Compound, Symmetry, Case, Functional, Result, measured
TiNb2CN2, Imm2, +2.25% uniaxial strain along [001], PET-OMAD-S (machine-learned potential), volume 10.4 Å³/atom, -
Sb2Te3, -, "sheet, +0.5% biaxial strain in its plane", HSE06, electron affinity 4.38 eV, -
rock salt NiO, -, "under biaxial strain of -3% in the (110) plane, other dimensions fixed", PBE, mean distance to the nearest neighbour 2.043 Å; shortest distance from O to its first shell of neighbours 2.043 Å; longest distance from O to its first shell of neighbours 2.075 Å, -
wurtzite-derived ZnSiN2, -, "ε_[001] = -1%, uniaxial", PBEsol, lattice constant a 5.255 Å; lattice constant b 6.259 Å; lattice constant c 4.982 Å; density 4.924 g/cm³; mean distance to the nearest neighbour 1.815 Å; shortest distance from Zn to its first shell of neighbours 2.016 Å, "ZnSiN2 (Pna21): a = 5.246, b = 6.28, c = 5.022 Å (powder XRD, on the paper's own axes)"